Computed values

Ti2AlC MAX phase, -1% [1-100] uniaxial strain | GGA-PBEsol | density of states within about 0.2 eV of the Fermi level: 0.340 states/eV per atom | energy relative to the unstrained cell: 1.332 meV/atom | uniaxial stress, positive in tension: -3.053 GPa
C15 CaPd2 | DFT-LDA | density of states within about 0.2 eV of the Fermi level: 0.579 states/eV per atom
SrRu2Ga5 in #71, +3% shear deformation between [010] and [100] | HSE06 hybrid DFT | density of states within about 0.2 eV of the Fermi level: 0.410 states/eV per atom | energy relative to the unstrained cell: 2.523 meV/atom | shear stress: 1.421 GPa
Co4LiIn3 in P4/mmm | DFT-LDA | density of states within about 0.2 eV of the Fermi level: 0.999 states/eV per atom | spin polarisation near the Fermi level: -46.69 % | largest spin moment on one atom: 1.048 μB
NbS2 in P-6m2, at 3 GPa | rev-vdW-DF2 | density of states within about 0.2 eV of the Fermi level: 0.900 states/eV per atom | mean Fermi velocity: 2.601 10⁵ m/s
UAu2 in #191 | PBEsol+SOC (remark: not the ground state) | density of states within about 0.2 eV of the Fermi level: 1.802 states/eV per atom | largest spin moment on one atom: 1.899 μB | largest orbital moment on one atom, in size: 1.292 μB; vs experimental value: ordered moment 1 μB (for U, 2 K, magnetometry and neutron diffraction)
HfMnCoRh in #216 | TPSS | density of states within about 0.2 eV of the Fermi level: 0.402 states/eV per atom | mean Fermi velocity: 3.754 10⁵ m/s | spin polarisation near the Fermi level: 57.56 % | largest spin moment on one atom: 3.604 μB
YTi2N3 in #139, ε_biax = +2% in the (001) plane, all other strains zero | SCAN (remark: doubtful: the average over energy may be far from the value at the Fermi level itself, and can even change the other way) | density of states within about 0.2 eV of the Fermi level: 0.421 states/eV per atom
Sc4PtNi2Al in #166, ε_biax = -1.5% in the (0001) plane, all other strains zero | HSE12s | density of states within about 0.2 eV of the Fermi level: 0.494 states/eV per atom | energy relative to the unstrained cell: 6.512 meV/atom | mean in-plane stress, positive in tension: -4.164 GPa
Ga2TeS in #123, at 3 gigapascals | GGA-PBEsol (remark: doubtful) | density of states within about 0.2 eV of the Fermi level: 0.333 states/eV per atom
SnTe2 in #186, +3% [0001] uniaxial strain | HSE06+D3(BJ) | density of states within about 0.2 eV of the Fermi level: 0.245 states/eV per atom
Y2CoPdC in #123, -1% equibiaxial strain in (001) | DFT-LDA | density of states within about 0.2 eV of the Fermi level: 0.485 states/eV per atom